Within PBE, tetragonal RuMoN [I-4m2, #119] is found to have a volume of 11.9 Å³ per atom. Ta3Mo [P2/m] was studied in PET-MAD-S 1.6 (machine-learned potential), where its volume equals 17.5 Å³ per atom. Within PW91, trigonal ordered CrS0.5Se0.5 [P3m1, #156] is found to have a volume of 22.6 Å³ per atom. Within PBE, rhombohedral Cr2Ti4HfN7 [R3m, #160] is found to have a volume of 9.7 Å³ per atom. orthorhombic Zr3HfCN3 [Amm2, #38] was studied in r2SCAN, where its volume equals 12.2 Å³ per atom. When Ta (P-421m) is measured, the volume is 18.44 Å³/atom (295 K, diffraction). Within PBE, hcp Ta [P63/mmc, #194] is found to have a volume of 18.7 Å³ per atom. Within PBE+D3(BJ), trigonal W3TaS6Te2 [P3m1, #156] (+1.5% uniaxial deformation along [1-100]) is found to have a volume of 19.2 Å³ per atom. rhombohedral InY3N4 [R-3m, #166] ((0001) plane strained biaxially by +1.2%) was studied in PET-OMat-S+D3(BJ) (machine-learned potential), where its volume equals 14.2 Å³ per atom.